crystal & space group & case & method & remark & maximum zone-center phonon frequency (no LO-TO splitting) [cm-1] & observed \\
\hline
tetragonal AuIrPdTi & I$\bar{4}$m2 & constrained to the TiPdNiAu lattice & DFT-r2SCAN & without LO-TO splitting & 254 & - \\
Sr4BiTe2Br & I4/mmm & - & PET-OMat-S (machine-learned potential) & without LO-TO splitting & 121 & - \\
B19 IrW & - & - & PET-OMat-S (machine-learned potential) & without LO-TO splitting & 177 & - \\
YInSe3 & Pnma & - & MACE-MPA-0 (machine-learned potential) & without LO-TO splitting & 186 & - \\
rhombohedral PdCoGe$_4$ & R$\bar{3}$m & under biaxial strain of -1% in the (0001) plane & DFT-PBEsol & without LO-TO splitting & 244 & - \\
Co2NiAl & P4/mmm & -3% uniaxial strain along [110], other dimensions held & DFT-HSE06 & without LO-TO splitting & 366 & - \\
hexagonal dilithium peroxide & P6$_3$/mmc & under +3% shear between [0001] and [11$\bar{2}$0] & DFT-PBEsol & without LO-TO splitting & 825 & unstrained LiO (P63/mmc): highest zone-centre phonon = 790 cm⁻¹ (powder, Raman) \\
rhombohedral PdTe (palladium monotelluride) & R$\bar{3}$m & - & r²SCAN+rVV10 & without LO-TO splitting & 202 & - \\
rhombohedral GaIn$_4$As$_2$P$_3$ & R3m & - & DFT-PBEsol & without LO-TO splitting & 347 & - \\
wurtzite ZnSe & P63mc & -4.5% biaxial strain in the (10-10) plane & DFT-PBEsol & without LO-TO splitting & 243 & unstrained ZnSe (zinc blende, F-43m): highest zone-centre phonon = 205 cm⁻¹ (powder, 300 K, Raman scattering) \\
HgGaAlSeTe3 & P1 & - & DFT-HSE06 & without LO-TO splitting & 345 & - \\
Ir2PtNiAl2 & P4mm & on the lattice of Co2PtNiAl2 & DFT-HSE06 & without LO-TO splitting & 449 & - \\
monoclinic Zn$_4$CdSe$_4$Te & Cm & - & PET-OMAD-S (machine-learned potential) & without LO-TO splitting & 219 & - \\
MgCu2Cd & Fm-3m & - & DFT (LDA) & without LO-TO splitting & 265 & - \\
cubic Mn3Ga & Fm-3m & - & MACE-MPA-0 (machine-learned potential) & without LO-TO splitting & 224 & - \\
orthorhombic PtRhIrTi & Pmmm & +1.5% uniaxial deformation along [100] & PET-OMAD-S (machine-learned potential) & without LO-TO splitting & 214 & - \\
tetragonal Al$_5$Ir$_4$Rh & P4/mmm & - & PET-OMat-S (machine-learned potential) & without LO-TO splitting & 410 & - \\
alpha-zinc diphosphide & P4$_3$2$_1$2 & under +1.5% shear between [001] and [100] & DFT-PBEsol & without LO-TO splitting & 475 & - \\
trigonal Ga$_5$InAs$_6$ & P3m1 & - & GFN1-xTB (tight binding) & without LO-TO splitting & 257 & - \\
Pb2Sn2HgS5 & Cm & - & DFT-PBEsol & without LO-TO splitting & 310 & - \\
tetragonal CoEuGe$_3$ & I4mm & - & DFT-r2SCAN & without LO-TO splitting & 290 & - \\
orthorhombic AlCoTa & Imma & - & DFT-PBEsol & without LO-TO splitting & 540 & - \\
Sc2HfZnN & P4/mmm & - & DFT-PBEsol & without LO-TO splitting & 580 & - \\
hexagonal SnNi & P6$_3$/mmc & - & DFT-PBEsol & without LO-TO splitting & 262 & - \\